First-principles data

Task: estimate the r2SCAN with the coupling to phonons result for ZnTi3N2 (space group P63/mmc).
Answer: Sommerfeld coefficient γ (r2SCAN, SOC-corrected where applicable) 6.96 mJ/(mol K²)

Task: estimate the r²SCAN result for Ti8C3N4 (space group R-3m).
Answer: atomic volume 10.4 Å³/atom

Task: estimate the G0W0 from r2SCAN result for In4 Ni3 (space group No. 12).
Answer: inelastic lifetime τ of 2 eV electrons in the G0W0 approximation 7.5 fs, hot-electron inelastic mean free path at 2 eV calculated with G0W0 7.0 nm, hot-electron inelastic mean free path at 5 eV calculated with G0W0 2.5 nm, G0W0 quasiparticle lifetime of holes 2 eV below the Fermi level 2.5 fs and G0W0 hole inelastic mean free path at 2 eV 0.3 nm

Q: What does r²SCAN give for C1 Ti1 V2 (space group No. 63)?
A: The heat of formation is -0.42 eV/atom.

Q: What does linear response in r2SCAN give for In1 Nb8 (space group No. 139)?
A: The EPC constant λ is 0.99.

Task: estimate the r²SCAN result for Cu1 Ga2 Sc3 (space group No. 164).
Answer: G-modulus 44 GPa and Young modulus 113 GPa

Task: estimate the r²SCAN result for Mn2 Pd9 Ta1 (space group No. 123).
Answer: G-modulus 69 GPa and Young modulus 183 GPa

Task: estimate the Boltzmann equation in r2SCAN+rVV10 result for Bi1 S6 Y3 (space group No. 11).
Answer: ratio of coherence conductivity κc to total lattice thermal conductivity κL at 300 K (BTE with the r2SCAN functional) 23.20 %, κph anisotropy ratio (max/min, 300 K, r2SCAN-BTE) 2.81, worst-direction phonon thermal conductivity kph at 300 K (Boltzmann transport, r2SCAN) 0.68 W/(m K), mean relative phonon linewidth at 300 K (BTE, r2SCAN) 4.35 % and average lattice thermal conductivity at 300 K from the Boltzmann transport equation with r2SCAN 1.19 W/(m K)

Task: estimate the r²SCAN result for BaCa6Mg6 (space group Immm).
Answer: density ρ 1.95 g cm⁻³, E_compound − E_competing phases 48 meV/atom, cohesive energy 1.96 eV/atom and Fermi-level density of states 0.90 per eV per atom

Q: What does Boltzmann equation in the hybrid HSE06 give for Cd2 Mg1 Te3 (space group No. 44) (temperature: 300, grain: 20)?
A: The direction-averaged lattice thermal conductivity κ_lat at 300 K from the HSE06 phonon BTE is 5.46 W/(m K), the HSE06-BTE phonon thermal conductivity at 300 K, minimised over all directions is 5.08 W/(m K), the κL,max/κL,min at 300 K (HSE06, BTE) is 1.15, the mean relative phonon linewidth at 300 K (BTE, HSE06) is 1.42 %, the fractional contribution of the wave-like channel to κph at T = 300 K (BTE, HSE06 force constants) is 1.13 % and the orientation-averaged phonon thermal conductivity at 300 K for a crystallite size of 20 nm, calculated with the HSE06 hybrid functional is 1.2 W/(m K).

Q: What does HSE06, on the structure from r2SCAN+U, of the electrons alone, at long wavelengths give for O6 V1 Y3 (space group No. 206)?
A: The refr. index is 1.957 and the double refraction is 0.000.

Q: What does r²SCAN give for Fe1 Ni5 P1 (space group No. 123)?
A: The bulk elastic modulus is 208 GPa.

Task: estimate the r2SCAN, for the best-conducting or the mean polarisation result for Mn2Ga5 (space group P4/mbm) (remark: above a zero of ε1 at 1.63 eV that is too damped to count).
Answer: lowest plasmon excitation energy (polarization-averaged or polarized along the best-conducting direction) 15.40 eV

Q: What does r²SCAN give for a (001)-oriented surface of In2 Mg1 Sc5 (space group No. 38)?
A: The surface energy per unit area is 1.14 J m-2.

Q: What does Meep, on r2SCAN+U with the gap of HSE06 give for Mo1 O6 V3 (space group No. 146)?
A: The wire grid polarizer contrast ratio at 193 nm is 21.3 dB and the 193 nm transmittance as a wire-grid polarizer is 36 %.

Task: estimate the isotropic Eliashberg theory in r2SCAN result for HoCoGe3 (space group I4mm).
Answer: superconducting critical temperature Tc from the isotropic Eliashberg equations 0.0 K

Task: estimate the r²SCAN result for Al1 As8 Ga7 (space group No. 216).
Answer: bulk elastic modulus 73 GPa

Task: estimate the r²SCAN result for Pt1 Se1 Y2 (space group No. 194).
Answer: atomic volume 24.4 Å³/atom

Task: estimate the r2SCAN, from the optical spectrum result for L12 Zr3In.
Answer: intraband plasma frequency 3.74 eV

Task: estimate the r²SCAN result for the (221) surface of ZrFe3 (space group Pm-3m).
Answer: surface energy per unit area 1.43 J m-2

Q: What does PBEsol give for Er5Ni2In (space group I4/mcm) (remark: 4f levels left out)?
A: The calculated band gap is 0.00 eV.

Q: What does r2SCAN+rVV10 give for weberite-type Y3TaO7 (space group No. 20)?
A: The atomic volume is 13.2 Å³/atom.
When it is measured, the volume is 13.17 Å³/atom (diffraction).

Task: estimate the r²SCAN result for Bi2 O1 Sr3 (space group No. 55).
Answer: density ρ 6.22 g cm⁻³, E_compound − E_competing phases 68 meV/atom and cohesive energy 3.74 eV/atom

Task: estimate the r²SCAN result for CdAl4Sb4S (space group R3m).
Answer: maximum directional lattice thermal conductivity at 300 K from the Boltzmann transport equation with r2SCAN 14.77 W/(m K)

Task: estimate the r²SCAN result for Ba5 Br5 Ge1 (space group No. 12).
Answer: density ρ 4.27 g cm⁻³, E_compound − E_competing phases 19 meV/atom, cohesive energy 3.79 eV/atom and Fermi-level density of states 0.33 per eV per atom

Q: What does r2SCAN, for the best-conducting or the mean polarisation give for Nb1 Ni1 O6 Sr2 (space group No. 87) (remark: above a zero of ε1 at 0.93 eV that is too damped to count)?
A: The lowest plasmon excitation energy (polarization-averaged or polarized along the best-conducting direction) is 6.40 eV.

Task: estimate the r²SCAN result for Al1 Ga1 Sb2 (space group No. 160).
Answer: density ρ 4.84 g cm⁻³, E_compound − E_competing phases 2 meV/atom and cohesive energy 3.13 eV/atom

Task: estimate the r2SCAN+rVV10 result for Ba2HfS4 (space group I4/mmm).
Answer: density ρ 5.06 g cm⁻³, E_compound − E_competing phases 1 meV/atom and cohesive energy 5.61 eV/atom

Q: What does r²SCAN give for a (211)-oriented surface of Nb8 V1 (space group No. 139)?
A: The surface energy per unit area is 2.44 J m-2.

Task: estimate the HSE06 result for H1 Hg1 S1 (space group No. 14).
Answer: calculated band gap 2.45 eV

Q: What does r²SCAN give for a (211)-oriented surface of Na2 P1 Pd6 (space group No. 225)?
A: The work function φ is 4.10 eV.

Q: What does B3LYP give for Cu1 Li1 Te3 Zr1 (space group No. 12)?
A: The calculated Eg^dir is 1.43 eV, the bandgap calculated with spin–orbit coupling (SOC) is 1.20 eV and the density ρ is 5.27 g cm⁻³.